Computed values

AlAs$_{2}$Ga$_{2}$Sb in P3m1, trigonal, [11-20] axis strained uniaxially by +0.5% | r²SCAN | calculated minimum vertical band gap: 0.232 eV
Cs2PbMgBr6 in P4/mmm | r²SCAN | average electron effective mass: 0.23 m_0
AuAgIn6 in R-3m, on the lattice of AuAgTl6 | GGA-PBE (remark: doubtful) | mean density of states in a window of roughly ±0.2 eV centred on E$_{F}$: 0.429 states/eV per atom
Ni3TeO6 in R3 | r²SCAN | highest spin moment of any atom: 1.620 μB [experiment: ordered moment 2.03 μB (for Ni, neutron powder diffraction)]